Calculated properties

According to r²SCAN, AgCuCrF6 [P42nm] has a magnetization M of 0.22 μB/atom. At the PBE+D3(BJ) level, WSTe [P6̄m2] shows an enthalpy of formation of -0.45 eV atom⁻¹. At the rev-vdW-DF2 level, ordered MoS₀.₅Te₁.₅ [P3m1] (under biaxial strain of +1% in the (0001) plane) shows a cell length a of 3.473 Å, a lattice parameter c of 13.54 Å, a calculated density of 7.124 g/cm3, an average distance from each atom to its closest neighbor of 2.639 Å, a d_min(Mo–first shell) of 2.468 Å and a d_max from Mo to its first coordination shell of 2.740 Å. According to PBE, a 2D slab of ordered MoS₁.₅Se₀.₅ (remark: doubtful) has a conduction band minimum below the vacuum level of 3.97 eV. At the PBE level, In2GaAlSb4 [Cm] shows a d_min(Al–first shell) of 2.693 Å and a d_max from Al to its first coordination shell of 2.728 Å. According to HSE06@PBE, 6H-carborundum has a calculated bandgap of 2.93 eV. Measurements on it find a band gap of 2.86 eV (6H, 298 K, indirect). At the r²SCAN level, ordered Ge₀.₅Si₄.₅C₂ [Cm] (under biaxial strain of +0.5% in the (100) plane) shows a d_max from C to its first coordination shell of 2.061 Å and an out-of-plane strain normal to (100) of -0.204 %. At the PBE level, Ga₂Ta₃ [P4/mbm] (under biaxial strain of -2% in the (110) plane) shows an out-of-plane strain normal to (110) of 1.593 %. At the HSE06@PBE level, Zr₂SrBaO₆ [P4/mmm] shows a calculated bandgap of 5.13 eV. At the HSE06@PBE level, Sn₂Cs₂Cl₃Br₃ [P4̄m2] shows a calculated direct band gap of 0.795 eV. In the lab, CsSnCl1.5Br1.5 (alloy, Pm-3m) shows a band gap of 2.26 eV (diffuse reflectance). At the PBEsol level, ZrSiO4 [P-4m2] (on the lattice of ZrTiO4) shows a calculated bandgap of 1.08 eV. Experimentally, unstrained ZrSiO4 (phase not stated) has a band gap of 6.5 eV. At the rev-vdW-DF2 level, Sn [Pm-3m] shows a volume per atom of 29.2 Å³ per atom. In the lab, Sn (I41/amd) shows a volume of 27.05 Å³/atom (diffraction). At the r²SCAN level, ScPb2NbO6 [Pmm2] (+0.8% uniaxial strain along [010]) (remark: doubtful) shows an electron band mass of 1.02 m_0. According to PBE, PbSrO₂ [Pma2] (same cell size and shape as BaPbO₂) has a calculated direct band gap of 1.660 eV. At the PBEsol level, β-GaInO₃ (under biaxial strain of +1.5% in the (010) plane) shows a d_max from Ga to its first coordination shell of 1.892 Å and an out-of-plane strain normal to (010) of -0.976 %. According to HSE06@PBE, HfSSe [P3m1] (-1.5% uniaxial strain along [1-100]) has a calculated direct band gap of 2.362 eV. According to PBEsol, Mo₃W₃B₂P₂ [Amm2] has a DOS near EF (about ±0.2 eV) of 0.546 states/eV per atom. At the PBEsol level, PdPt₇GeSi₇ [Pm] (under biaxial strain of +1% in the (001) plane) shows a DOS near EF (about ±0.4 eV) of 0.249 states/eV per atom, a strain energy of 2.575 meV per atom and an average in-plane stress (tensile positive) of 2.614 GPa. According to PBE, a 2D slab of VHfS₂Se₂ has a spin polarization near the Fermi level of 83.68 %. According to PET-OMat-S (machine-learned potential), ZnCo₃N [Pm3̄m] has a lowest q = 0 optical phonon frequency ν_opt (minus sign if imaginary) of 167.8 cm⁻¹. According to SevenNet-0 (machine-learned potential), titanium(IV) selenide (TiSe₂) [P4₂/nmc] (at a pressure of 2 GPa) has a volume per atom of 20.9 Å³ per atom. As measured, TiSe2 (P-3m1) at ambient pressure has a volume of 21.60 Å³/atom (diffraction). According to PBEsol, wolfram (W) has a bulk elastic modulus of 324 GPa. In the lab, it shows a bulk modulus of 310 GPa (bcc). At the PBEsol level, zinc metasilicate (ZnSiO₃) [R32] (under uniaxial strain of +4.5% in the [112̄0] direction, other dimensions fixed) shows a harmonic mean of the directional hole effective masses of 1.264 m_0, a strain energy of 17.78 meV per atom and a σ_uniaxial (tensile > 0) of 13.93 GPa. At the r²SCAN level, CuLiBr₂ [Pmn2₁] (same cell size and shape as LiCuCl₂) shows a calculated direct band gap of 2.016 eV. According to EAM (force field), Zr2Ti2CoPt [C2/m] (+2% biaxial strain in the (100) plane) has a strain energy of 6.501 meV per atom and an average in-plane stress (tensile positive) of 2.876 GPa. At the RPBE level, TiAl [P-6m2] (at 12 GPa) shows a DOS near EF (about ±0.2 eV) of 1.185 states/eV per atom and an average vF of 3.049 10⁵ m/s. According to LDA, Al₂LuYO₆ [P2₁/c] has a calculated direct band gap of 2.819 eV. At the PBE level, LuCaBaAsO₆ [P4₂/mmc] (under biaxial strain of +1% in the (001) plane) (remark: doubtful) shows a harmonic mean of the directional hole effective masses of 1.313 m_0 and a strain energy of 2.298 meV per atom. At the PBE level, Hf₃Fe₄Si₆ [I4/mmm] shows a highest spin magnetic moment among all atomic sites of 0.000 Bohr magnetons. At the SevenNet-0 (machine-learned potential) level, ordered MgS₀.₂₅Se₀.₇₅ [Pm] shows a volume per atom of 26.0 Å³ per atom. At the PBE level, orthorhombic lanthanum scandium oxide (+4.5% axial strain in the [100] direction) shows a calculated bandgap of 4.04 eV. When unstrained LaScO3 (Pnma) is measured, the band gap is 6.0 eV (onset of optical conductivity). According to PBE+U, V₆AgO₁₅F [Amm2] has a magnetization M of 0.00 μB/atom.